Compound & Symmetry & Case & Theory & Average volume per atom [Å^3/atom] & observed \\
\hline
copper (Cu) & - & - & CHGNet 0.3.0 (machine-learned potential) & 11.8 & volume = 11.83 Å³/atom (diffraction) \\
D0a TaNi$_{3}$ & - & uniaxial strain ε = -3.6% along [001] & PET-OMat-S (machine-learned potential) & 12.1 & unstrained TaNi3 (Pmmn): volume = 12.34 Å³/atom (diffraction) \\
wurtzite indium phosphide & - & - & PBE & 26.4 & InP (F-43m): volume = 25.27 Å³/atom (diffraction) \\
Cu2ZnGeSe4 & I-4 & -1.5% biaxial strain in the (001) plane & PET-OMat-S+D3(BJ) (machine-learned potential) & 21.4 & unstrained Cu2ZnGeSe4 (I-42m): volume = 21.73 Å³/atom (diffraction) \\
In$_{2}$Ga$_{2}$SeTe$_{3}$ & Fmm2 & (001)-plane biaxial strain: -1.5% & LDA & 26.0 & - \\
Zn2HfGeO6 & R3 & - & SevenNet-l3i5 (machine-learned potential) & 10.9 & - \\
WMoN$_{2}$ & Cm & - & PET-OMAD-S (machine-learned potential) & 9.9 & - \\
TlTi5S8 & C2/m & +2.4% biaxial strain in the (001) plane & GFN1-xTB (tight binding) & 18.1 & - \\
TiNbCo$_{4}$ & R$\bar{3}$m & - & PET-OMat-S (machine-learned potential) & 12.4 & - \\
AlB2N3 & Fmm2 & at 0.5 GPa & rev-vdW-DF2 & 10.6 & - \\
marcasite-type ruthenium diantimonide & - & (001)-plane biaxial strain: +1.2% & PBE & 22.2 & unstrained RuSb2 (Pnnm): volume = 21.05 Å³/atom (diffraction) \\
Al$_{3}$NO$_{3}$ & R$\bar{3}$m & - & LDA & 8.9 & - \\